First-principles data

Q: What does DFT-HSE06 give for the (010) surface of Ba3In2As4 [C2/m] (8.8 Å film)?
A: The surface energy is 0.6 J/m².

Q: What does BEEF-vdW give for Cu substituting for Mo in 2H-MoTe2 [P63/mmc] (1 in 8) (remark: doubtful)?
A: The net spin moment of the cell is 1 μB and the largest spin moment on one atom is 0.193 μB.

Q: What does r²SCAN+D3(BJ) give for Mo2S3Te [C2/m] (remark: doubtful)?
A: The electron effective mass is 0.83 electron masses.

Task: estimate the DFT-r2SCAN result for Pd substituting for Au in ZrAuAl2 [P4/mmm] (1 in 8).
Answer: substitution energy -0.3 eV

In the lab, MoSSe (P3m1) shows a band gap of 1.96 eV (film, 1 layer, 13 K, scanning tunnelling spectroscopy).
Q: What does HISS give for a 2D slab of MoSSe [R3m] (1 layer)?
A: The calculated band gap is 2.2 eV.

Task: estimate the HSE06+D3(BJ) result for a neutral Sn vacancy (site 1 of 2) in Zr2Sn3S10 [P-3m1] (45-atom cell, from the pure elements) (remark: doubtful: it includes the strain energy of another functional's geometry).
Answer: formation energy 3.5 eV

Q: What does DFT-HSE06 give for a (0001) film of CoPd (about 8 Å thick ({111} on the underlying cubic axes), with Pt for the outermost Pd)?
A: The calculated band gap is 0.0 eV.

Task: estimate the DFT (LDA) result for Se substituting for P (site 1 of 8) in Ga3Al3B2P8 [R3m] (1 in 24).
Answer: calculated gap between filled and empty levels 0.000 eV

Task: estimate the DFT-r2SCAN result for the In_Nb defect in monoclinic AlNbO4 (1 in 6).
Answer: lattice constant a 12.17 Å, lattice constant b 3.783 Å, lattice constant c 6.553 Å, mean distance from the doped site to its 6 nearest neighbours 2.145 Å and change in volume per atom 1.838 %

Q: What does DFT-HSE06 give for the Br_At defect in Ca2SbAt [R-3m] (1 in 7) (remark: doubtful: it includes the strain energy of another functional's geometry)?
A: The substitution energy is -0.2 eV.

Task: estimate the DFT-PBEsol result for NbTa6W2 [Immm].
Answer: density of states within about 0.4 eV of the Fermi level 1.057 states/eV per atom and energy of mixing from NbW8 and NbTa8 in the I4/mmm structure -40.77 meV/atom

Q: What does DFT-r2SCAN give for the Cr_Sn defect in cubic SnTe (1 in 16)?
A: The lattice constant a is 6.331 Å, the mean distance from the doped site to its 6 nearest neighbours is 3.008 Å and the change in volume per atom is -1.872 %.

Task: estimate the AM05 result for La3In2Ge [P-3m1].
Answer: density of states within about 0.2 eV of the Fermi level 0.511 states/eV per atom

Task: estimate the DFT-PBEsol result for a (110)-oriented surface of Sc3CoZn2 [P4/mmm] (9.0 Å film).
Answer: density of states within about 0.2 eV of the Fermi level 0.810 states/eV per atom

Q: What does PET-OMat-S (machine-learned potential) give for the V_Pd⁰ defect (next to 1 Se and 5 Te) in Pd2Te3Se [P2_1] (24-atom cell, from the pure elements) (remark: doubtful: it includes the strain energy of another functional's geometry)?
A: The formation energy is 0.9 eV.

Task: estimate the DFT-r2SCAN result for the Bi_Pb defect (next to 6 Te) in Pb5STe4 [C2/m] (1 in 15) (remark: doubtful: the k-mesh, or the interpolation on it, may be too coarse).
Answer: lattice constant a 14.86 Å, lattice constant b 4.558 Å and lattice constant c 11.18 Å

Q: What does DFT (LDA) give for the V_Sn⁰ defect in MnB2SnO6 [R-3] (40-atom cell)?
A: The calculated widest gap near the Fermi level is 0.799 eV and the calculated gap between filled and empty levels is 0.000 eV.

Task: estimate the DFT-HSE06 result for HfPdGe [P6_3mc].
Answer: density of states within about 0.4 eV of the Fermi level 0.205 states/eV per atom

Q: What does DFT-r2SCAN give for Mg2Ir5B2Ge [P4/mbm]?
A: The density of states within about 0.4 eV of the Fermi level is 0.146 states/eV per atom.

Task: estimate the vdW-DF2 result for the V_Hf⁰ defect (site 1 of 2) in Hf2ZrTiO8 [Pm] (24-atom cell).
Answer: net spin moment of the cell 4 μB and largest spin moment on one atom 0.860 μB

Q: What does vdW-DF2 give for the (100) surface of SrAg2GaSi [I4mm] (8.9 Å film)?
A: The work function is 3.4 eV.

Q: What does DFT-PBEsol give for ScTiCu4In2 [P4/mmm]?
A: The density of states within about 0.4 eV of the Fermi level is 0.352 states/eV per atom.

Q: What does DFT-PBEsol give for ZrAgAl [P31m]?
A: The density of states within about 0.4 eV of the Fermi level is 0.547 states/eV per atom.

Q: What does DFT-PBEsol give for a (110)-oriented surface of RhZnSn [F-43m] (8.6 Å film)?
A: The density of states within about 0.2 eV of the Fermi level is 0.511 states/eV per atom.

Q: What does DFT-PBEsol give for Hf substituting for Ti in TiNbCo6 [Fm-3m] (1 in 4)?
A: The density of states within about 0.4 eV of the Fermi level is 1.254 states/eV per atom.

Task: estimate the DFT-HSE06 result for a (110)-oriented surface of RhAuGa3 [C2/m] (13.1 Å film).
Answer: calculated band gap 0.0 eV

Q: What does rMS-RPBEl give for a 2D slab of Hf2Ta2S3Se5 [Pm] (2 layers)?
A: The density of states within about 0.2 eV of the Fermi level is 0.381 states/eV per atom.

Task: estimate the DFT-HSE06 result for InGa2P2As [Pmm2].
Answer: calculated widest gap near the Fermi level 1.585 eV and calculated gap between filled and empty levels 1.585 eV

Task: estimate the MACE-MPA-0 (machine-learned potential) result for a (010)-oriented surface of Y5HfP6 [C2/m] (5.9 Å film).
Answer: surface energy 1.4 J/m²

Q: What does rigid-ion Morse (force field) give for the (001) surface of Mg2SiO4 [Fddd] (10.8 Å film)?
A: The surface energy is 1.4 J/m².

Q: What does DFT-PBEsol give for Pt4AuCu [P4/mmm]?
A: The lowest optical phonon at the zone centre (negative if imaginary) is 49.57 cm⁻¹.

Task: estimate the HSE06+D3(BJ) result for the V_S⁰ defect (site 2 of 3) in InGa7Se5S3 [P3m1] (48-atom cell, from the pure elements) (remark: doubtful: it includes the strain energy of another functional's geometry).
Answer: formation energy 2.5 eV